{"formula": "tetragonal TiHg", "sg": "P4/nmm", "xc": "DFT-PBE", "atomic volume [Å^3/atom]": 19.5, "lab value": "TiHg (P4/mmm): volume 18.29 Å³/atom (diffraction)"}
{"formula": "calcite-type InBO3", "sg": "R-3c", "xc": "the Wannier-Mott model (on r²SCAN's masses and permittivity)", "Wannier-Mott exciton radius [Å]": 5.1, "exciton binding energy Eb (Wannier–Mott model) [eV]": 0.412}
{"formula": "SrLaNi4P4", "sg": "P4/mmm", "xc": "DFT (r2SCAN)", "modulus of rigidity [GPa]": 46, "Young's modulus (Y) [GPa]": 118}
{"formula": "KBO2", "sg": "R-3m", "xc": "hybrid DFT (HSE06)", "static εr": 3.9}
{"formula": "monoclinic niobium oxide dibromide (NbOBr2)", "sg": "C2", "xc": "r²SCAN+D4", "E_f [eV per atom]": -1.79}
{"formula": "rhombohedral K2Na2BeP2", "sg": "R-3m", "xc": "an independent-particle absorption spectrum (r²SCAN+rVV10, shifted to HSE06's gap)", "remark": "by direct transitions alone, 0.92 eV above the indirect gap", "optical absorption edge taken at α = 1 μm⁻¹ [eV]": 2.72}
{"formula": "tetragonal Tl2PbSb", "sg": "P4/nmm", "xc": "PBEsol, Reuss's bound at 300 K", "BR (300 K, PBEsol) [GPa]": 33.4}
{"formula": "Tl2BiSbS4", "sg": "Cm", "xc": "DFT (r2SCAN)", "atomic volume [Å^3/atom]": 27.3}
{"formula": "rhombohedral Ba2(BH4)As", "sg": "R3m", "xc": "r²SCAN+D3", "calculated bandgap [eV]": 1.22}
{"formula": "hexagonal BaYTe2", "sg": "P63/mmc", "xc": "a learned potential, which relaxed it where DFT didn't", "volume of the structure optimised with an ML potential alone [Å^3/atom]": 33.97, "MLIP formation energy of the MLIP-relaxed structure [eV per atom]": -1.775, "MLIP hull distance at the MLIP-optimized geometry [meV/atom]": 50}
{"formula": "Hg2Sb3Br", "sg": "C2/c", "xc": "hybrid DFT (HSE06)", "calculated bandgap [eV]": 1.22}
{"formula": "orthorhombic indium monotelluride (InTe)", "sg": "Cmc21", "xc": "DFT (r2SCAN)", "ρ [g/cc]": 5.31, "formation energy with respect to competing phases [meV/atom]": 49, "cohesive energy [eV per atom]": 2.77, "lab value": "InTe (I4/mcm): density 6.29 g/cm³ (298 K)"}
{"formula": "cubic LiVRhGa", "sg": "F-43m", "xc": "r²SCAN+rVV10", "remark": "without LO-TO splitting", "ω_max(Γ) [cm-1]": 462}
{"formula": "monoclinic Sn2OF2", "sg": "C2/m", "case": "gap: HSE06", "xc": "the Bethe-Salpeter equation (on r²SCAN's bands, from HSE06's gap)", "first bright exciton energy (based on the HSE06 gap) [eV]": 3.10}
{"formula": "triclinic WO(SeO3)2", "sg": "P1", "xc": "r²SCAN+rVV10", "calculated direct gap Eg^dir [eV]": 2.87}
{"formula": "Li3TlCl6", "sg": "P-31c", "xc": "r²SCAN+rVV10", "lowest optical phonon frequency [cm-1]": 25, "max. Gamma-point phonon frequency (incl. LO/TO splitting) [cm-1]": 349, "total hyperbolic bandwidth [cm-1]": 114, "lowest IR-active phonon frequency [cm-1]": 65}